Q: What does SevenNet-l3i5 (machine-learned potential) give for Ag2Mg2CO [R3m, No. 160] (biaxially strained by +0.8% in the (0001) plane)?
A: The average volume per atom is 16.2 A^3/atom.

Task: estimate the r2SCAN meta-GGA result for lanthanum niobate (LaNbO4) [P-4m2, No. 115] (with the lattice vectors of YNbO4) (remark: without LO-TO splitting).
Answer: maximum zone-center phonon frequency (no LO-TO splitting) 730 cm-1
When LaNbO4 (C2/c) is measured, the highest zone-centre phonon is 803 cm⁻¹ (at room temperature, by Raman spectroscopy, on a polycrystal).

Q: What does DFT (PBEsol) give for Li2SbVO6 [R-3, No. 148] (with the lattice vectors of Li2SbNbO6)?
A: The mean nearest-neighbour (NN) spacing is 1.940 Å and the mean V-site bond distance (CN = 6) is 1.899 Å.

Task: estimate the DFT (PBE) result for MgZnO2 [Cm, No. 8] (ε_[010] = -1.2%, uniaxial).
Answer: CBM effective mass 0.26 m0

Q: What does CHGNet 0.3.0 (machine-learned potential) give for marcasite-type ruthenium diphosphide [Pnnm, No. 58] (remark: without LO-TO splitting)?
A: The maximum zone-center phonon frequency (no LO-TO splitting) is 302 cm-1.

Task: estimate the PET-OMat-S (machine-learned potential) result for ZnRuP2 [R3m] (+2.4% biaxial strain in the (0001) plane).
Answer: elastic strain energy 8.000 meV/atom and average in-plane stress (σxx + σyy)/2 (tensile > 0) 3.028 GPa

Task: estimate the DFT (PBE) result for Cs2TlGaI3F3 [R3m] (remark: doubtful).
Answer: harmonic average of the effective mass of holes over crystal directions 0.925 m0

Q: What does DFT (PBEsol) give for CoPt2Ni3 [Cm, No. 8] (biaxially strained by +0.8% in the (100) plane)?
A: The density of states within about 0.2 eV of the Fermi energy is 1.303 states/eV per atom, the spin polarization around the Fermi energy is -67.63 %, the maximum site-projected spin moment is 1.871 Bohr magnetons, the elastic strain energy is 1.500 meV/atom and the average in-plane stress (σxx + σyy)/2 (tensile > 0) is 2.340 GPa.

Task: estimate the HSE06@PBE result for a nanosheet of Mg2H2O3 (both in-plane lattice constants changed by +1.5%).
Answer: calculated smallest valence-to-conduction band gap at the same k-point 4.259 eV

Q: What does DFT-LDA give for NiBNP [P-6m2, No. 187] (under biaxial strain of +2.4% in the (0001) plane, other dimensions fixed) (remark: doubtful)?
A: The average electron speed at the Fermi level is 2.784 10⁵ m/s.

Q: What does r2SCAN meta-GGA give for CsCdI2Br [Fmmm, No. 69] (remark: doubtful: it includes the strain energy of another functional's geometry)?
A: The energy relative to the Pmmm ordering is 18.77 meV/atom.

Task: estimate the DFT (PBEsol) result for Na2TaNbO6 [P4/mmm].
Answer: one-third of the trace of the high-frequency dielectric tensor 5.719, mean long-wavelength refractive index 2.392 and optical anisotropy Δn (ne − no) -0.006

Task: estimate the SevenNet-0 (machine-learned potential) result for a sheet of CdO (on the lattice of SnO).
Answer: largest normal-mode wavenumber at the simulation cell's Brillouin-zone center 432.8 cm-1

Q: What does PET-OMat-S (machine-learned potential) give for Ga3PAsSb [P3m1, No. 156] (biaxially strained by +1.5% in the (0001) plane)?
A: The average volume per atom is 25.4 A^3/atom.

Task: estimate the DFT (PBEsol) result for HfPdAl [F-43m, No. 216] (with the lattice vectors of HfAuAl).
Answer: mean nearest-neighbour (NN) spacing 2.690 Å and mean Pd-site bond distance (CN = 8) 2.690 Å

Task: estimate the DFT (PBE) result for LuFe2GeC [Cmcm, No. 63].
Answer: cell parameter a 3.686 Å, unit-cell parameter b 10.53 Å and unit-cell edge length c 6.919 Å